rVV10 run on NaYTe4O10 (space group P42/nbc) finished: E_form = -1.69 eV per atom
B3LYP run on TlTaS3 (space group Pnma), on the r2SCAN structure finished: theoretical direct band gap = 1.58 eV; vs experiment: optical gap 0.78 eV (at an unstated temperature)